Computed values

Formula; Symmetry; Case; Functional; Remark; Result; expt.
rhombohedral SnCr2CuO6; R3; -; SevenNet-0 (machine-learned potential); -; bulk modulus B 130 GPa; -
cubic Hg3BeS4; P-43m; -; GLLB-SC; -; electron effective mass m* 0.13 m0; -
orthorhombic Cu3Pd2Co2; Imm2; -; DFT (PBEsol); -; "crystal density 10.19 g/cc; ⟨dNN⟩ 2.529 angstrom; a 2.615 angstrom; lattice parameter b 3.590 angstrom; unit-cell parameter c 18.11 angstrom; ⟨d⟩ from the Cu site to its 12 NNs 2.576 angstrom"; -
orthorhombic GaPd2Ti2Sb; Pmm2; -; hybrid DFT (HSE06); -; configurational energy (I-42d ordering taken as zero) 16.12 meV/atom; -
monoclinic C4H9N7; P21/m; -; r²SCAN+D3(BJ); doubtful; electron effective mass m* 2.99 m0; -
2H delafossite CuYO2; -; biaxially strained by -3% in the (0001) plane; GW (G0W0@r²SCAN); -; computed E_gap 3.63 eV; unstrained CuYO2 (phase not stated): optical gap = 3.5 eV
monoclinic VNbMn2O8; P2/m; -; MACE-MPA-0 (machine-learned potential); -; "isotropic shear modulus μ (Hill approximation) 70.13 GPa; modulus of elasticity (Hill average) 181.5 GPa; Poisson's ratio (Voigt–Reuss–Hill average) 0.294; longitudinal wave speed cL in a polycrystal 7.186 km s⁻¹; transverse elastic wave velocity in the polycrystal 3.881 km s⁻¹; θD from elastic constants 574.0 K"; -
tetragonal InPdCoHf; P42/mmc; -; BEEF-vdW; doubtful: it includes the strain energy of another functional's geometry; configurational energy (F-43m ordering taken as zero) -14.32 meV/atom; -
WC-type NbN; -; P = 1.5 GPa; DFT (PBEsol); -; "average DOS within approximately ±0.2 eV of the Fermi level 0.124 states/eV per atom; H − H(P63/mmc) -185.1 meV/atom"; -
rhombohedral Al2B3N3As2; R3m; -; r²SCAN+rVV10; -; E_form -0.35 eV atom⁻¹; -
monoclinic CuAuCs2Te2; C2/m; in the Rb2AuCuTe2 lattice; B3LYP; -; computed E_gap 2.74 eV; -
orthorhombic Al4Au2PtPdCa2; Amm2; -; hybrid DFT (HSE06); -; E_form -0.81 eV atom⁻¹; -
tetragonal Cu9FeTi2; P4/mmm; -; EAM (force field); -; lowest optical-branch frequency at the BZ center (negative for an imaginary mode) 76.48 cm⁻¹; -
SmNiSi; I41md; -; DFT (r2SCAN); -; computed E_gap 0.00 eV; -
trigonal Ga2Mg2S5; P-3m1; -; sX-LDA; -; average volume per atom 19.3 Å³/atom; -
VSn2O6; P42/mnm; -; PET-OMat-S (machine-learned potential); not the ground state; "isotropic shear modulus μ (Hill approximation) 88.52 GPa; modulus of elasticity (Hill average) 229.5 GPa; C11 231.0 GPa; C12 162.3 GPa; C13 138.0 GPa; C33 371.6 GPa"; -
cubic SnHf3; Pm-3n; -; hybrid DFT (HSE06); -; average volume per atom 21.5 Å³/atom; -
trigonal PbLi2F6; P-31m; -; SevenNet-0 (machine-learned potential); -; "isotropic shear modulus μ (Hill approximation) 24.36 GPa; modulus of elasticity (Hill average) 61.00 GPa; C11 71.17 GPa; C12 24.16 GPa; C13 26.79 GPa; C33 71.35 GPa"; -
monoclinic AlCu2Ag; Pm; +1.2% uniaxial strain parallel to [010]; DFT (PBEsol); doubtful; strain energy 0.485 meV/atom; -
rhombohedral In2BaO4; R-3m; -; SCAN+rVV10; -; computed E_gap 1.29 eV; In2BaO4 (monoclinic, P21/c): band gap = 2.8 eV (powder, diffuse reflectance)
tetragonal InSb; P42/mnm; -; DFT (r2SCAN); -; average volume per atom 37.2 Å³/atom; InSb (F-43m): volume = 34.12 Å³/atom (diffraction)
cubic Ni2GeS4; Fd-3m; biaxially strained by +3% in the (001) plane; DFT (r2SCAN); doubtful; strain energy 5.885 meV/atom; -
cubic PbSe; I-43m; -; DFT (PBEsol); -; "energy at which optical absorption first reaches 10 per micrometre 2.123 eV; 193 nm refractive index 0.578; extinction coefficient κ (λ = 193 nm) 1.476"; PbSe (Fm-3m): refractive index = 4.65 (at 1240 nm)
AgCNTe; Pnnm; -; DFT (PBEsol); -; E_form 0.43 eV atom⁻¹; -